First-principles data

According to r2SCAN+rVV10, F10 H1 P1 Pb2 [#2] has a formation energy from the elements of -2.63 eV atom⁻¹.
According to r2SCAN+rVV10, Ca3LaBi3 [R3c] has a formation energy from the elements of -1.15 eV atom⁻¹.
According to r2SCAN+rVV10, ordered Li2Hg0.25Cd0.75Cl4 [#6] has a formation energy from the elements of -1.73 eV atom⁻¹.
According to HSE06+D3, InIO5 [C2/c] has a formation energy from the elements of -0.63 eV atom⁻¹.
At the r2SCAN+U level, rhombohedral LaCoO3 (no spin) shows a formation energy from the elements of -2.53 eV atom⁻¹. Measurements on LaCoO3 (R-3c) find a formation enthalpy of -1232 kJ/mol (powder, 298.15 K, acid solution calorimetry).
According to PBE, hafnium copper antimonide (Hf2CuSb3) [#115] has a formation energy from the elements of -0.35 eV atom⁻¹.
According to r2SCAN+rVV10, monazite-type BiPO4 [#14] has a formation energy from the elements of -2.15 eV atom⁻¹. In experiments on BiPO4 (P21/c), the formation enthalpy is -1173 kJ/mol (monoclinic).
According to r2SCAN, K1 S4 Si1 Y1 [#4] has a formation energy from the elements of -1.64 eV atom⁻¹.
At the r2SCAN level, TbPtAl2 [Cmcm] shows a formation energy from the elements of -1.08 eV atom⁻¹.
At the r2SCAN+rVV10 level, LiNpO4 [Cmmm] shows a formation energy from the elements of -2.58 eV atom⁻¹.
At the r2SCAN level, the Sr-Rh-Ga compound SrRhGa [#129] shows a formation energy from the elements of -0.70 eV atom⁻¹.
According to HSE06+D3, lead aluminum telluride (PbAl2Te4) [#121] has a formation energy from the elements of -0.33 eV atom⁻¹.
At the r2SCAN level, lithium indium oxide (LiInO2) [#166] shows a formation energy from the elements of -1.94 eV atom⁻¹.
According to r2SCAN, GdAl3(BO3)4 [C2] has a formation energy from the elements of -3.07 eV atom⁻¹.
At the r2SCAN level, the La-Zn-Ga compound LaZnGa [#186] shows a formation energy from the elements of -0.63 eV atom⁻¹.
According to r2SCAN, the Ti-Sn compound Ti2Sn [#194] has a formation energy from the elements of -0.37 eV atom⁻¹.